Calculated properties

BLYP run on orthorhombic KYNiO3 (#44), using the KYPdO3 cell parameters (remark: doubtful) finished: density of states within about 0.2 eV of the Fermi level = 0.284 states/eV per atom
DFT (PBEsol) run on rhombohedral Mg2SnSiO6 (#146) finished: volume = 10.0 Å³ per atom
PBE+U run on hexagonal Cs3FeCo2F9 (#194) finished: volume = 16.7 Å³ per atom
PET-OMat-S (machine-learned potential) run on tetragonal LaZn2AlAs (#129) finished: elastic constant C44 = 27.50 GPa, Poisson's ratio (Hill average) = 0.350, longitudinal speed of sound in a polycrystal = 4.044 km/s, transverse speed of sound in a polycrystal = 1.942 km/s, elastic Debye temperature = 236.6 K
PET-MAD-S 1.6 (machine-learned potential) run on trigonal In2NP (#156) finished: volume = 20.3 Å³ per atom
HSEsol run on GeTiO3 (Amm2) finished: calculated band gap = 3.11 eV
DFT (PBEsol) run on monoclinic TaNbP2 (#7), +1% (001) biaxial strain finished: volume = 15.7 Å³ per atom
DFT (PBEsol) run on orthorhombic zirconium titanate (#65) finished: calculated smallest direct gap = 2.252 eV [measured: ZrTiO4 (alloy, Pbcn): band gap 3.65 eV (diffuse reflectance at room temperature)]
DFT (PBE) run on monoclinic Hf3Zr2TiN6 (#8), +0.5% axial strain in the [100] direction finished: density of states within about 0.4 eV of the Fermi level = 0.353 states/eV per atom, energy relative to the unstrained cell = 0.334 meV/atom, uniaxial stress, positive in tension = 2.189 GPa
HSE06@PBE run on orthorhombic AgLiS (#63), +2% (010) biaxial strain finished: calculated smallest direct gap = 3.075 eV
vdW-DF2 run on HfZrO4 (P-4m2), +3% uniaxial strain along [110] finished: energy relative to the unstrained cell = 12.07 meV/atom, uniaxial stress, positive in tension = 10.57 GPa
DFT (PBEsol) run on SnSe2 (I-42d) finished: volume = 30.1 Å³ per atom [measured: SnSe2 (P-3m1): volume 25.64 Å³/atom (diffraction)]
PBE0@PBE run on tetragonal InGa3Al2P6 (#115), -3% (110) biaxial strain finished: calculated band gap = 2.45 eV
DFT (PBEsol) run on cubic nickel(II) sulfide (#225) finished: volume = 12.6 Å³ per atom [measured: NiS (R3m): volume 14.02 Å³/atom (diffraction)]
EAM (force field) run on γ-TiCu (#129), pressurized to 6 GPa (remark: without LO-TO splitting) finished: top optical phonon = 292 cm⁻¹
r2SCAN+rVV10 run on orthorhombic Cr2OSCl2 (#25) finished: volume = 18.1 Å³ per atom
DFT (r2SCAN) run on trigonal MgCd2SnS4 (#156) (remark: doubtful) finished: hole mass (harmonic mean over directions) = 2.857 m_e
DFT (PBE) run on trigonal NiCu2Al3 (#164) finished: lattice constant a = 4.172 Å, lattice constant c = 5.116 Å, density = 5.744 g/cm³, mean distance to the nearest neighbour = 2.532 Å
PBE+U run on tetragonal Er2EuPt2 (#127) (remark: 4f levels left out) finished: calculated gap between filled and empty bands at the mesh's k-points, which can be wider than the band gap (0 if under 0.1 eV) = 0.00 eV
vdW-DF-C09 run on cubic SRO finished: density of states within about 0.2 eV of the Fermi level = 0.657 states/eV per atom, spin polarisation near the Fermi level = 10.12 %, largest spin moment on one atom = 0.874 μB, energy relative to the Imma structure = 28.99 meV/atom [measured: SrRuO3 (Pnma): ordered moment 1.4 μB (for Ru, neutron powder diffraction)]
PET-MAD-S 1.6 (machine-learned potential) run on hexagonal NbGa2 (#180) (remark: doubtful: the cell is unstable against strain in DFT) finished: elastic constant C11 = 167.2 GPa, elastic constant C12 = 93.81 GPa, elastic constant C13 = 77.42 GPa, elastic constant C33 = 276.3 GPa, elastic constant C44 = -9.18 GPa
PBEsol+U run on PbTiO3 (Amm2) finished: calculated smallest direct gap = 2.397 eV
DFT (PBEsol) run on forsterite (Mg2SiO4) (Pnma), -1.5% uniaxial strain along [100] finished: volume = 10.3 Å³ per atom [measured: unstrained Mg2SiO4 (Pnma): volume 10.37 Å³/atom (295 K, diffraction)]
DFT (PBE) run on orthorhombic CuAuTe (#63) (remark: doubtful: it relaxed to a cell whose proportions differ from the given one's by over 8%) finished: energy of formation = 0.06 eV per atom